Calculated properties

## rhombohedral Y2AsPO6 in #160
MACE-MPA-0+D3(BJ) (machine-learned potential) results
remark: without LO-TO splitting
ω_max(Γ): 786 cm^-1

## trigonal Ba2SrScTi2O9 in #164
MACE-MPA-0 (machine-learned potential) results
frequency of the lowest Γ-point optical mode (negative values denote imaginary frequencies): 27.73 cm^-1

## orthorhombic CaGeTe2 in #74
r2SCAN results
mean atomic volume: 30.0 Å^3/atom

## SrCaIr3Rh in R-3m
PBEsol results
calculated band-gap energy: 0.00 eV

## InCrFBrCl in Pmm2, spins ferromagnetic
HSE06 results
highest spin magnetic moment among all atomic sites: 3.704 μ_B

## tetragonal Mo4TaN4 in #87
HSE06 results
DOS near E_F (about ±0.2 eV): 0.206 states/eV per atom

## orthorhombic CdPb2ZnO4 in #44
r2SCAN results
remark: doubtful
reciprocal of the direction-averaged inverse hole effective mass: 1.337 m_e

## cubic Mg6MnO8 in #225, uniaxial [001] strain of +1%, laterally clamped
PET-OMat-S (machine-learned potential) results
energy difference ΔE with respect to the unstrained lattice: 0.742 meV atom⁻¹
uniaxial stress (tension positive): 2.305 GPa

## SnPt2SeS2 in C2/m
PBEsol results
DOS near E_F (about ±0.4 eV): 0.331 states/eV per atom
polycrystalline shear modulus in the Voigt-Reuss-Hill approximation: 21.06 GPa
isotropic Young's modulus in the Voigt–Reuss–Hill (VRH) scheme: 54.46 GPa
Poisson's ratio (Hill): 0.293
longitudinal wave velocity of the polycrystalline aggregate: 2.820 km s⁻¹
polycrystalline transverse sound velocity: 1.526 km s⁻¹

## monoclinic BaTi2AlO6 in #8
SevenNet-l3i5 (machine-learned potential) results
mean atomic volume: 11.4 Å^3/atom

## orthorhombic MgZrPd2 in #65, +1.5% biaxial strain parallel to (100)
PET-OMAD-S (machine-learned potential) results
remark: doubtful: it relaxed to a cell whose proportions differ from the given one's by over 8%
mean atomic volume: 17.3 Å^3/atom

## hexagonal BaLi2Si in #194
PET-OMAD-S (machine-learned potential) results
mean atomic volume: 23.8 Å^3/atom
experiment: BaLi2Si (Pmmn): volume 25.00 Å³/atom (diffraction)

## Ti2Fe2Co2AlGa in P-4m2
PBEsol results
B_0: 211 GPa

## Zr4C2SbS in P-6m2
vdW-DF results
DOS near E_F (about ±0.2 eV): 0.396 states/eV per atom

## cubic RuCrCoGa in #216
PBEsol results
ΔH_f: -0.14 eV atom⁻¹

## CsCl-type TiCu
PBEsol results
remark: without LO-TO splitting
ω_max(Γ): 206 cm^-1

## RaSrCaFeS6 in F-43m, spins ferromagnetic
HSE03 results
net magnetization: 0.33 Bohr magnetons per atom

## Sr10N4SeS3 in P1
r2SCAN results
B_0: 51 GPa

## orthorhombic C8O4Se2 in #58, at a pressure of 1 GPa
r2SCAN results
calculated band-gap energy: 1.33 eV

## rhombohedral Pb7Se3Te4 in #166, ordered R-3m structure with 29% unlike-atom pairs
r2SCAN results
energy difference ΔE with respect to the R3m ordered configuration: -0.061 meV atom⁻¹

## thiourea (CH4N2S) phase VI, at a pressure of 3 GPa
HSE06+D3 results
calculated band-gap energy: 4.23 eV

## orthorhombic Pd2Pt6Si in #71, uniaxial strain ε = -1.5% along [010]
PBEsol results
calculated band-gap energy: 0.00 eV

## VRh2Ga in I4/mmm
MACE-MPA-0 (machine-learned potential) results
B_0: 198 GPa

## monoclinic Al4Ge4Te3S in #6, same cell size and shape as Ga4Ge4Te3S
PBEsol+D3 results
calculated band-gap energy: 0.62 eV